{"formula": "Co3CuIn2", "sg": "P3m1", "xc": "GGA-PBEsol", "heat of formation [eV per atom]": 0.40}
{"formula": "3C-metallic silver", "case": "-0.75% biaxial strain in the (111) plane", "xc": "MACE-MPA-0 (machine-learned potential)", "energy relative to the unstrained structure [meV/atom]": 0.979, "average in-plane stress (tensile positive) [GPa]": -1.188}
{"formula": "Ir2B3", "sg": "P63/mmc", "xc": "GGA-PBEsol", "compression modulus [GPa]": 307}
{"formula": "potassium acid fluoride", "sg": "P6_3/mmc", "case": "on the lattice of TlHF2", "xc": "r²SCAN", "shear modulus (VRH average) [GPa]": 6.55, "polycrystalline Young's modulus (Hill) [GPa]": 16.42, "elastic stiffness constant C11 [GPa]": 19.00, "elastic stiffness constant C12 [GPa]": 4.96, "elastic stiffness constant C13 [GPa]": 5.68}
{"formula": "Ti5Cd2", "sg": "C2/m", "xc": "PET-OMat-S (machine-learned potential)", "V/N [Å^3/atom]": 18.1}
{"formula": "tantalum(IV) selenide", "sg": "P2_1/c", "xc": "r²SCAN", "V/N [Å^3/atom]": 23.0, "experiment": "TaSe2 (P63/mmc): volume = 21.58 Å³/atom (diffraction)"}
{"formula": "C4H6Cl10Ge4", "sg": "P-1", "xc": "LDA", "V/N [Å^3/atom]": 17.4}
{"formula": "Sr2HfZrF12", "sg": "C222", "case": "on the lattice of Ba2HfZrF12", "xc": "r²SCAN", "calculated E_g (direct) [eV]": 7.000}
{"formula": "Al7InP8", "sg": "P-3m1", "xc": "MS-PBEl", "DOS within ~0.4 eV of E_F [states/eV per atom]": 0.186}
{"formula": "Ba2PtNiO6", "sg": "Fm-3m", "xc": "MACE-MPA-0 (machine-learned potential)", "remark": "without LO-TO splitting", "top zone-centre optical mode [cm^-1]": 624}
{"formula": "CH2ClI", "sg": "Pna2_1", "case": "at 4 GPa", "xc": "optB86b-vdW", "directionally averaged hole effective mass (harmonic mean) [m_e]": 1.306}
{"formula": "Ta3MoN2", "sg": "P-3m1", "case": "P-3m1 order with 12% unlike pairs", "xc": "HSE", "DOS within ~0.4 eV of E_F [states/eV per atom]": 0.423}